DFT-PBEsol run on Co2OS in P-6m2, #187, at 5 gigapascals finished: lattice constant a = 3.009 Å, lattice constant c = 4.992 Å, density = 7.037 g/cm³, mean distance to the nearest neighbour = 2.138 Å, shortest distance from S to its first shell of neighbours = 2.136 Å, longest distance from S to its first shell of neighbours = 2.136 Å
DFT-r2SCAN run on LiOsO3 in R-3c, -1.5% biaxial strain in the (0001) plane finished: lattice constant a = 5.014 Å, lattice constant c = 13.29 Å, density = 8.438 g/cm³, mean distance to the nearest neighbour = 1.879 Å, shortest distance from Li to its first shell of neighbours = 1.866 Å, longest distance from Li to its first shell of neighbours = 1.866 Å [experiment: unstrained LiOsO3 (centrosymmetric R-3c): a = 5.07, c = 13.224 Å (300 K, neutron diffraction)]
rev-vdW-DF2 run on O3SnZn in R3m, #160, biaxial ε∥ = +1.2%, (0001) plane finished: lattice constant a = 3.456 Å, lattice constant c = 17.67 Å, density = 6.324 g/cm³, mean distance to the nearest neighbour = 2.058 Å, shortest distance from O to its first shell of neighbours = 2.045 Å, longest distance from O to its first shell of neighbours = 2.276 Å
DFT-PBEsol run on AlMnRu2 in I4/mmm, #139, biaxial ε∥ = -2%, (001) plane finished: lattice constant a = 4.092 Å, lattice constant c = 6.006 Å, density = 9.380 g/cm³, mean distance to the nearest neighbour = 2.538 Å, shortest distance from Al to its first shell of neighbours = 2.538 Å, longest distance from Al to its first shell of neighbours = 2.538 Å
rev-vdW-DF2 run on ordered W0.25Mo0.75Se1.5Te0.5 in P3m1, #156, ε_[1-100] = -1%, uniaxial finished: lattice constant a = 3.335 Å, lattice constant c = 26.65 Å, density = 7.719 g/cm³, mean distance to the nearest neighbour = 2.569 Å, shortest distance from Se to its first shell of neighbours = 2.534 Å, longest distance from Se to its first shell of neighbours = 2.558 Å
DFT-PBE run on Sr2CoMnO5 in P4/mmm, +1.2% uniaxial strain along [001] finished: lattice constant a = 5.468 Å, lattice constant c = 3.827 Å, density = 5.356 g/cm³, mean distance to the nearest neighbour = 2.073 Å, shortest distance from O to its first shell of neighbours = 1.878 Å, longest distance from O to its first shell of neighbours = 1.988 Å
DFT-PBE run on CoGeSb in Pbca finished: lattice constant a = 6.076 Å, lattice constant b = 6.290 Å, lattice constant c = 11.25 Å
DFT-PBEsol run on Al5CuNi in R3m, #160 finished: lattice constant a = 2.774 Å, lattice constant c = 44.77 Å, density = 4.294 g/cm³, mean distance to the nearest neighbour = 2.582 Å
DFT-PBEsol run on As2Cl2Co2Ni in Cm, #8 finished: lattice constant a = 11.41 Å, lattice constant b = 6.622 Å, lattice constant c = 6.972 Å, density = 6.020 g/cm³, mean distance to the nearest neighbour = 2.208 Å, β of the conventional cell = 123.7 °
PBE+U run on La4O12Ti2V in P-1, #2 finished: lattice constant a = 5.586 Å, lattice constant b = 5.600 Å, lattice constant c = 9.339 Å
DFT-r2SCAN run on rock salt SnTe finished: lattice constant a = 6.358 Å, density = 6.367 g/cm³, mean distance to the nearest neighbour = 3.179 Å, shortest distance from Sn to its first shell of neighbours = 3.179 Å, longest distance from Sn to its first shell of neighbours = 3.179 Å [experiment: a = 6.318 Å, density 6.43 g/cm³ (NaCl type)]
DFT-PBE run on NiCu4 in C2/m, -1.5% biaxial strain in the (001) plane finished: lattice constant a = 8.322 Å, lattice constant b = 2.512 Å, lattice constant c = 6.267 Å, density = 8.991 g/cm³, mean distance to the nearest neighbour = 2.498 Å, shortest distance from Ni to its first shell of neighbours = 2.512 Å
DFT-PBE run on Co4Sb4Sr3 in Fmm2, #42 finished: lattice constant a = 11.17 Å, lattice constant b = 11.20 Å, lattice constant c = 7.910 Å
DFT-PBE run on Al3Fe2La5 in Cmcm, #63 finished: lattice constant a = 14.41 Å, lattice constant b = 6.769 Å, lattice constant c = 10.59 Å
PBE+U run on Fe3O6W in P-1, #2 finished: lattice constant a = 6.198 Å, lattice constant b = 6.214 Å, lattice constant c = 6.218 Å
DFT-PBEsol run on CrN2Zr in P4/mmm, #123 finished: lattice constant a = 3.106 Å, lattice constant c = 4.348 Å, density = 6.777 g/cm³, mean distance to the nearest neighbour = 2.174 Å, shortest distance from N to its first shell of neighbours = 2.174 Å, longest distance from N to its first shell of neighbours = 2.197 Å
DFT-PBE run on ordered Sn0.2Si0.8C in P3m1, #156 finished: lattice constant a = 3.194 Å, lattice constant c = 13.14 Å, density = 4.165 g/cm³, mean distance to the nearest neighbour = 1.910 Å, shortest distance from C to its first shell of neighbours = 1.850 Å, longest distance from C to its first shell of neighbours = 2.065 Å
DFT-PBEsol run on NaI in Fm-3m finished: lattice constant a = 6.405 Å, density = 3.789 g/cm³, mean distance to the nearest neighbour = 3.203 Å [experiment: a = 6.475 Å (rock salt), density 3.67 g/cm³ (undoped)]
PBE+U run on Ba2La2V4O11 in Cmmm finished: lattice constant a = 8.087 Å, lattice constant b = 15.76 Å, lattice constant c = 4.049 Å
DFT-r2SCAN run on HfO4Si in I4_1md, #109 finished: lattice constant a = 6.382 Å, lattice constant c = 5.961 Å, density = 7.403 g/cm³, mean distance to the nearest neighbour = 1.804 Å, shortest distance from Si to its first shell of neighbours = 1.728 Å, longest distance from Si to its first shell of neighbours = 1.976 Å [experiment: HfO4Si (hafnon, zircon type, I41/amd): density 7 g/cm³]
DFT-PBEsol run on AlAuGa in F-43m, #216 finished: lattice constant a = 6.022 Å, density = 8.933 g/cm³, mean distance to the nearest neighbour = 2.608 Å, shortest distance from Ga to its first shell of neighbours = 2.608 Å, longest distance from Ga to its first shell of neighbours = 2.608 Å
DFT-r2SCAN run on Ga4Ti5 in P6_3/mcm, #193, biaxial ε∥ = -1.6%, (0001) plane finished: lattice constant a = 7.698 Å, lattice constant c = 5.447 Å, density = 6.157 g/cm³, mean distance to the nearest neighbour = 2.621 Å, shortest distance from Ga to its first shell of neighbours = 2.590 Å, longest distance from Ga to its first shell of neighbours = 2.812 Å [experiment: unstrained Ga4Ti5 (Ga4Ti5 type, P63/mcm): a = 7.861, c = 5.452 Å]
DFT-PBE run on NbNi2Sc in Pm, #6, ε_[001] = -3%, uniaxial finished: lattice constant a = 3.070 Å, lattice constant b = 4.169 Å, lattice constant c = 4.934 Å, density = 6.919 g/cm³, mean distance to the nearest neighbour = 2.582 Å, shortest distance from Ni to its first shell of neighbours = 2.562 Å
DFT-r2SCAN run on In6NP3Sb2 in P3m1, #156, ε_[1-100] = -0.8%, uniaxial finished: lattice constant a = 4.190 Å, lattice constant c = 20.99 Å, density = 5.377 g/cm³, mean distance to the nearest neighbour = 2.514 Å, shortest distance from P to its first shell of neighbours = 2.518 Å, longest distance from P to its first shell of neighbours = 2.597 Å
DFT-PBEsol run on NbO4Ti in P-4m2, #115, at 1.5 gigapascals finished: lattice constant a = 3.442 Å, lattice constant c = 5.048 Å, density = 5.686 g/cm³, mean distance to the nearest neighbour = 1.959 Å, shortest distance from Ti to its first shell of neighbours = 1.959 Å, longest distance from Ti to its first shell of neighbours = 1.959 Å
DFT-PBE run on ordered Mg0.5Zn0.5Se in P3m1, #156, ε_[11-20] = +2.25%, uniaxial finished: lattice constant a = 4.141 Å, lattice constant c = 6.754 Å, density = 4.037 g/cm³, mean distance to the nearest neighbour = 2.513 Å, shortest distance from Zn to its first shell of neighbours = 2.487 Å, longest distance from Zn to its first shell of neighbours = 2.543 Å
DFT-PBEsol run on MoNbO8Ti2 in C2/m, #12, at 4 gigapascals finished: lattice constant a = 9.397 Å, lattice constant b = 5.803 Å, lattice constant c = 4.698 Å, density = 5.349 g/cm³, mean distance to the nearest neighbour = 1.957 Å, shortest distance from Mo to its first shell of neighbours = 1.970 Å
DFT-PBEsol run on GaAl7N8 in Pmm2 finished: lattice constant a = 3.107 Å, lattice constant b = 6.213 Å, lattice constant c = 8.779 Å, density = 3.632 g/cm³, mean distance to the nearest neighbour = 1.896 Å
DFT-PBEsol run on CMoTi in P3m1, #156 finished: lattice constant a = 2.988 Å, lattice constant c = 4.777 Å, density = 7.008 g/cm³, mean distance to the nearest neighbour = 2.101 Å, shortest distance from Ti to its first shell of neighbours = 2.097 Å, longest distance from Ti to its first shell of neighbours = 2.097 Å
DFT-PBEsol run on NbO4V in P-42_1m, #113 finished: lattice constant a = 4.678 Å, lattice constant c = 5.895 Å, density = 5.350 g/cm³, mean distance to the nearest neighbour = 1.964 Å
DFT (LDA) run on Fe2CoNiB2 in Fmm2, +2.25% biaxial strain in the (001) plane finished: lattice constant a = 4.191 Å, lattice constant b = 6.997 Å, lattice constant c = 6.907 Å, density = 8.228 g/cm³, mean distance to the nearest neighbour = 2.104 Å, shortest distance from Fe to its first shell of neighbours = 2.102 Å
DFT-PBEsol run on GeHfO6Sr2 in Fm-3m, #225, at 5 gigapascals finished: lattice constant a = 7.836 Å, density = 7.210 g/cm³, mean distance to the nearest neighbour = 2.075 Å, mean distance from the Ge site to its 6 nearest neighbours = 1.882 Å